Formula & Space group & Method & Result & expt. \\
\hline
Mo$_{3}$NbTe$_{8}$ & Pm & PBE+D3(BJ) & formation energy from the elements -0.3 eV per atom & - \\
ZrSiC$_{2}$ & P3m1 & PBE & lowest zone-center optical phonon frequency (negative if imaginary) 31.04 cm-1 & - \\
NiCo$_{2}$Rh & Pmm2 & PET-OMat-S (machine-learned potential) & arithmetic mean of the Voigt and Reuss shear moduli 95.47 GPa; Young's modulus (Voigt–Reuss–Hill average) 237.4 GPa; Hill-averaged Poisson ratio 0.243; longitudinal sound velocity v$_{l}$ (polycrystalline) 5.351 km s⁻¹; speed of sound (shear waves, polycrystal) 3.116 km s⁻¹; elastic-constant Debye temperature T$_{D}$ 452.1 K & - \\
NbRb$_{3}$O$_{8}$ & I$\bar{4}$2m & PBE & a-axis length 7.176 angstrom; lattice parameter c 8.268 angstrom; ρ$_{calc}$ 3.723 g/cc; average nearest-neighbor distance ⟨d$_{NN}$⟩ 1.888 angstrom & a = 7.061, c = 8.063 Å (single crystal, single-crystal X-ray diffraction) \\